compound  symmetry  method  computed band gap [eV]  experimental value
CsGeTaS5  P-1  HSE06  1.7  CsGeTaS5 (triclinic): band gap 1.99 eV
rhombohedral Sb2Te3  R-3m  HSE06  0.4  band gap 0.3 eV (300 K)
LiCd2InS4  I-42m  HSE06  2.7  -
BaSc2Bi2O  P4/mmm  r2SCAN  0.0  -
CuPt-ordered GaAs0.5P0.5  R3m  HSE06  1.9  GaAs0.5P0.5 (alloy, F-43m): band gap 2.05 eV
Mg24GaAl15N32  P1  r2SCANh  4.1  -
lanthanum titanium oxynitride (LaTiO2N)  I212121  an optimally tuned hybrid with spin-orbit coupling  2.1  -
CuHg2AlTe4  Pmn21  HSE06+D3  1.2  -
Mg2AuInTe4  I-42m  r2SCAN+rVV10  1.1  -
HgZn3Te4  I-42m  HSE06  1.6  -
ZnTeO4  P2/c  HSE06 with spin-orbit coupling  2.9  -
Ti3Sn5S12  Pm  evGW0  1.2  -
Sr7CaBi12O38  R3  r2SCANh  1.5  -
Al2C  P63/mmc  HSE06  0.4  -
LaBiOS2  P21/m  HSE06  1.2  LaBiOS2 (layered BiS2-type, P4/nmm): band gap 1.1 eV (ceramic, 300 K, ultraviolet photoemission)
orthorhombic BeSiN2  Pna21  DD-RSH-CAM  7.5  -
Zr3BiTe  P21/m  r2SCAN+rVV10  0.0  -
Sr4SnN4  P-1  HSE06  1.7  -
K2Sn2Se5  C2/c  r2SCAN+rVV10  1.3  -
GaMo3Te3  P63/m  r2SCAN+rVV10  0.0  -
GeC6P2H18Cl4  P21/c  DD-r2SCANH with spin-orbit coupling  5.9  -
ZrBe2  P6/mmm  r2SCAN+rVV10  0.0  -
Cs2LiScCl6  Fm-3m  HSE06  5.4  -
Cu2ZnSiTe3S  Cm  HSE06  1.2  -